First-principles data

At the PBEsol level, fcc iridium (space group Fm-3m) shows a D(E) averaged from about 0.4 eV below to about 0.4 eV above E<sub>F</sub> of 0.942 states/eV per atom, a free-carrier plasma energy averaged over all directions of 10.69 eV and a direction-averaged resistivity scaling figure of merit (ρ<sub>0λ</sub>) of 3.679 10⁻¹⁶ Ω m². Experiment gives Ir (Fm-3m) a product of resistivity and mean free path of 3.8 10⁻¹⁶ Ω m² (film, 295 K, by Fuchs' model, Fuchs-Sondheimer fit of resistivity against thickness).

According to PBE, a neutral native tin interstitial in ordered Sn<sub>0.125</sub>Si<sub>0.375</sub>Ge<sub>0.5</sub> (space group P3m1) (32 atoms/cell) has a D(E) averaged from about 0.4 eV below to about 0.4 eV above E<sub>F</sub> of 0.143 states/eV per atom.

At the PBEsol level, an arsenic dopant on a silicon site (next to 4 Hf, 2 Si and 3 Ti) in ordered Hf<sub>0.5</sub>Ti<sub>0.5</sub>Si (space group P2<sub>1</sub>/m) (substituted fraction x = 1/16) (remark: doubtful: the average over energy may be far from the value at the Fermi level itself, and can even change the other way) shows a D(E) averaged from about 0.4 eV below to about 0.4 eV above E<sub>F</sub> of 0.376 states/eV per atom.

According to PBEsol, RuNbO<sub>4</sub> (space group F222) (remark: doubtful) has a D(E) averaged from about 0.4 eV below to about 0.4 eV above E<sub>F</sub> of 0.480 states/eV per atom and a near-E<sub>F</sub> spin polarization of -11.52 %.

At the r²SCAN level, Si substituting for Al in MnAl12 (space group Im-3) (1 in 24) shows a D(E) averaged from about 0.4 eV below to about 0.4 eV above E<sub>F</sub> of 0.277 states/eV per atom.

At the PBE+D3(BJ) level, neutral selenium on the molybdenum site (site 2 of 2) in TaMo<sub>3</sub>Se<sub>8</sub> (space group P-6m2) (36 atoms/cell) shows a D(E) averaged from about 0.4 eV below to about 0.4 eV above E<sub>F</sub> of 0.310 states/eV per atom.

At the r²SCAN level, ZrTiGeSi<sub>3</sub> (space group C2) shows a D(E) averaged from about 0.4 eV below to about 0.4 eV above E<sub>F</sub> of 0.329 states/eV per atom.

According to PBEsol, a silicon dopant on an aluminum site (site 1 of 3) in RhNi<sub>5</sub>Al<sub>6</sub> (space group P4/mmm) (16.7% Si-doped) has a D(E) averaged from about 0.4 eV below to about 0.4 eV above E<sub>F</sub> of 0.355 states/eV per atom.

According to LDA, a neutral nitrogen-site vacancy in Zr<sub>2</sub>CN (space group P4/nmm) (32 atoms/cell) has a D(E) averaged from about 0.4 eV below to about 0.4 eV above E<sub>F</sub> of 0.232 states/eV per atom.

At the PBEsol level, HfMoN<sub>2</sub> (space group P3m1) shows a D(E) averaged from about 0.4 eV below to about 0.4 eV above E<sub>F</sub> of 0.536 states/eV per atom.

According to PBE, a neutral iron-site vacancy in collapsed tetragonal Ca122 (space group I4/mmm) (25 atoms/cell) has a D(E) averaged from about 0.4 eV below to about 0.4 eV above E<sub>F</sub> of 0.687 states/eV per atom.

At the PBE level, a neutral platinum-site vacancy (next to 3 Pt and 3 Te) in mitrofanovite Pt<sub>3</sub>Te<sub>4</sub> (28 atoms/cell) shows a D(E) averaged from about 0.4 eV below to about 0.4 eV above E<sub>F</sub> of 0.413 states/eV per atom.